First-principles data

Within r2SCAN+rVV10, a random substitutional alloy of Ag0.5Cu0.5InSe2 (I-42d) is found to have a cell volume per atom of 25.8 Å³ per atom. BiBrCl4 (C2/c) was studied in r2SCAN+rVV10, where its cell volume per atom equals 32.0 Å³ per atom. Ag2CdSSiTe3 (Cm) was studied in r2SCAN+rVV10, where its cell volume per atom equals 28.4 Å³ per atom. AsCuGa2Se2 (I-4m2) was studied in r2SCAN, where its cell volume per atom equals 22.1 Å³ per atom. CoO6Sr2W (P-1) was studied in r2SCAN+U, where its cell volume per atom equals 12.5 Å³ per atom. Experimentally, CoO6Sr2W (P21/c) has a volume of 12.39 Å³/atom (diffraction). Within r2SCAN, a random substitutional alloy of ZnAl1.25Ga0.75O4 (Fd-3m) is found to have a cell volume per atom of 9.8 Å³ per atom. Cd2SeS (P3m1) was studied in r2SCAN+rVV10, where its cell volume per atom equals 26.7 Å³ per atom. A random substitutional alloy of Fe0.75Pb0.25Pt3 (Pm-3m) was studied in r2SCAN, where its cell volume per atom equals 15.3 Å³ per atom. InO4V (Cmcm) was studied in r2SCAN, where its cell volume per atom equals 13.6 Å³ per atom. When it is measured, the volume is 13.53 Å³/atom (diffraction). Within r2SCAN+rVV10, Br3Ce2O (C2/m) is found to have a cell volume per atom of 27.3 Å³ per atom. Within r2SCAN, Hf2ZrN2 (R-3m) is found to have a cell volume per atom of 14.1 Å³ per atom. Cr2CuO6 (P-1) was studied in r2SCAN, where its cell volume per atom equals 12.2 Å³ per atom.